[HSE] Pb4SnS3Te2 (I4mm) (remark: doubtful: the step to a band edge, which was taken from another method's bands, may not hold here): theoretical band gap Eg = 0.22 eV
[LAK] SnGe3Se4 (Pm): theoretical band gap Eg = 0.88 eV
[GGA-PBE] Li2Fe3NbO8 (R-3m) (remark: not the ground state): theoretical band gap Eg = 0.00 eV
[GFN1-xTB (tight binding)] WNbS4, 2D form: theoretical band gap Eg = 0.00 eV
[GW (G₀W₀@PBE)] InAlP2 (P-4m2), +1.6% isotropic strain within the (001) plane: theoretical band gap Eg = 2.20 eV [measured: In0.5Al0.5P (zincblende random alloy, F-43m): smallest direct gap = 2.6 eV (film, low-temperature optical absorption)]
[revPBE] alpha-manganese monosulfide, +2.4% isotropic strain within the (001) plane (remark: not the ground state): theoretical band gap Eg = 0.00 eV
[DFT-LDA] TiSiC2 (P63mc): theoretical band gap Eg = 0.95 eV
[LAK] ZrCo6Ge3Si3 (P-6m2), +1.6% uniaxial strain along [1-100]: theoretical band gap Eg = 0.00 eV
[PBE0] KNaNb2O6 (R3): theoretical band gap Eg = 6.14 eV
[GW (G₀W₀@PBE)] NaLiTa2O4 (P-3m1): theoretical band gap Eg = 2.39 eV
[optB88-vdW] MoReS4 (P-6m2), external pressure of 0.5 GPa: theoretical band gap Eg = 0.00 eV
[MS2] SnGeSi (P3m1) (remark: doubtful: so small a gap may close between the k-points): theoretical band gap Eg = 0.08 eV
[PBEsol+D3] Ruddlesden-Popper strontium orthostannate (I4/mmm), +0.5% isotropic strain within the (001) plane: theoretical band gap Eg = 2.61 eV [measured: unstrained Sr2SnO4 (Cmce): optical gap = 4.6 eV (roughly, at an unstated temperature, by optical absorption)]
[HSE06@PBE] Ba2LaTaO6 (Pmm2): theoretical band gap Eg = 4.52 eV
[GGA-PBE] Ga7P6As (Imm2): theoretical band gap Eg = 1.28 eV
[GGA-PBEsol] VMoN2 (P-3m1), -1.2% isotropic strain within the (0001) plane: theoretical band gap Eg = 0.00 eV